Calculated properties

Compound  Symmetry  Case  Theory  Remark  Average volume per atom [Å^3/atom]  measured
InGaAlSb3  Cm  +1.5% uniaxial strain along [001]  SevenNet-0 (machine-learned potential)  -  32.3  -
As2 Ca1 La1 Pd2  P-3m1  -  DFT (PBEsol)  -  21.2  -
Mo1 S3 Se1 Ti1  R3m  -  rVV10  -  19.6  -
Br6 Cs1 Os1  R-3m  at 4 GPa  vdW-DF2  -  32.6  -
C3 In5 N1  P6_3mc  -1.5% biaxial strain in the (10-10) plane  PET-OMAD-S (machine-learned potential)  -  16.3  -
C4H6N6O3  C2/c  -  r²SCAN+D3(BJ)  -  9.4  volume 9.76 Å³/atom (100 K, diffraction)
Al3 Cr4 Hf1  P4/mmm  -  r2SCAN meta-GGA  -  14.9  -
rutile VO2  P42/mnm  -  r2SCAN meta-GGA  -  9.7  volume 9.77 Å³/atom (diffraction)
Mo5 Nb2  C2/m  -3% biaxial strain in the (001) plane  HSE06 hybrid DFT  -  15.4  -
SbNO  I212121  -  PET-MAD-S 1.6 (machine-learned potential)  -  20.5  -
CHI3  P6_3  at 3 GPa  r²SCAN+D3(BJ)  -  24.8  -
chalcopyrite zinc tin diphosphide  I-42d  +3% biaxial strain in the (110) plane  DFT (PBEsol)  -  23.2  -
Ag2 Cs2 Hf1 Se4  C222  -  PET-OMat-S (machine-learned potential)  -  33.3  -
Al1 Au1 Cu2 Mg4  C2/m  -  PET-OMat-S (machine-learned potential)  doubtful  17.0  -
Ru2Ge3  R-3c  -0.5% biaxial strain in the (10-10) plane  MACE-MPA-0 (machine-learned potential)  -  16.8  unstrained Ru2Ge3 (Pbcn): volume 15.11 Å³/atom (diffraction)
Cl3 H4 P1 Pb1  R3  -  DFT (PBEsol)  -  19.9  -